Computed values

## hafnium tin sulfide (HfSnS4) (No. 74)
DFT-PBEsol results
calculated energy gap: 0.34 eV

## CoNiAs2 (Pnnm)
DFT-r2SCAN results
remark: doubtful: it includes the strain energy of another functional's geometry
E_form: -0.23 eV per atom

## ordered Sb2Se1.5Te1.5(010) surface (No. 12), 8.3 Å slab
WC results
remark: doubtful: it includes the strain energy of another functional's geometry
surface energy per unit area: 0.46 J/m^2

## Ga6PSb5 (No. 1)
DFT (LDA) results
lattice parameter a: 4.198 angstrom
cell length b: 6.901 angstrom
lattice parameter c: 11.08 angstrom

## ordered W0.5Mo0.5Se1.5Te0.5 (No. 156), iron on the tungsten site (Fe_W), on 1 of 4 sublattice sites
rev-vdW-DF2 results
net spin magnetisation per cell: 2.001 μB
highest spin moment of any atom: 1.859 μB

## magnesium scandium sulfide (MgSc2S4) (No. 141), indium on the scandium site (In_Sc), on 1 of 8 sublattice sites
HSEsol results
calculated maximum gap around the Fermi energy: 2.585 eV
calculated electronic gap between occupied and empty levels: 2.585 eV
experiment: undoped MgSc2S4 (Fd-3m): band gap 3.0 eV (powder, 300 K, optical)

## GaBN2 (R3m), (11-20) surface, 7.2 Å film
DFT-PBEsol results
average distance from each atom to its closest neighbor: 1.605 angstrom
slab thickness d between the centres of the outermost atoms: 6.153 angstrom
shortest interatomic distance: 1.462 angstrom

## zinc-blende GaAs (No. 216)
DFT-PBE results
E_form: -0.37 eV per atom
experiment: formation enthalpy -74 kJ/mol (zincblende)